Calculated properties

compound & symmetry & case & theory & remark & atomic volume [Å³/atom] & experimental value \\
\hline
InCuLaSr & F-43m & - & vdW-DF & - & 30.6 & - \\
PtAuCuIn & F222 & - & GAM & - & 17.0 & - \\
PF5 & P63/mmc & at 1.5 GPa & vdW-DF2 & - & 11.9 & - \\
Ta4CN3 & P2/m & - & HSE & - & 10.6 & - \\
VNbO5 & P4/nmm & - & GGA-PBEsol & - & 13.3 & - \\
ZnMgSiO4 & Cmc21 & - & SevenNet-0+D3(BJ) (machine-learned potential) & - & 8.9 & - \\
Zn2Rh4HfMg & P4/mmm & - & r2SCAN+SOC & - & 14.5 & - \\
InFeF6 & R-3 & - & MACE-MPA-0 (machine-learned potential) & not the ground state & 15.6 & - \\
Mg3N2 & P63/mmc & - & r²SCAN & - & 12.5 & - \\
Ti3C2Ga MAX phase & - & - & r2SCAN+rVV10 & - & 12.4 & - \\
Al2GaN3 & P63mc & -1% biaxial strain in the (0001) plane & SCAN+rVV10 & - & 10.5 & - \\
Ca2Ge2Te3Se & Pm & - & PET-MAD-S 1.6 (machine-learned potential) & - & 29.0 & - \\
Pd3ScMg2 & P4/mmm & -1.5% uniaxial strain along [110] & r²SCAN & - & 16.4 & - \\
Sn4AuPd & P4/mmm & - & HISS+SOC & - & 23.6 & - \\
Cd4Te3Se & Amm2 & - & PET-OMAD-S (machine-learned potential) & - & 34.4 & - \\
AlGaIrCa & R3m & - & r²SCAN & - & 20.9 & - \\
Ta2NbSi & Ama2 & +1% biaxial strain in the (010) plane & PET-MAD-S 1.6 (machine-learned potential) & - & 16.8 & - \\
BaLa2Cd & P4mm & - & optPBE-vdW & - & 38.3 & - \\
Al6N5P & P31m & -1.2% biaxial strain in the (0001) plane & GGA-PBEsol & - & 11.5 & - \\
Mo3TaCN & Cm & - & GGA-PBEsol & - & 12.3 & - \\
ScInAl2N4 & P-4m2 & at 5 GPa & r2SCAN+rVV10 & - & 12.2 & - \\
wurtzite CdSe & - & - & GGA-PBEsol & - & 28.1 & volume 28.05 Å³/atom (diffraction) \\
HP1-SiS2 & P21/c & - & HSE06+D3 & - & 23.9 & SiS2 (I-42d): volume 21.34 Å³/atom (diffraction) \\
Al3CuNi2 & Cmmm & at 20 GPa & PET-OMat-S (machine-learned potential) & - & 11.1 & - \\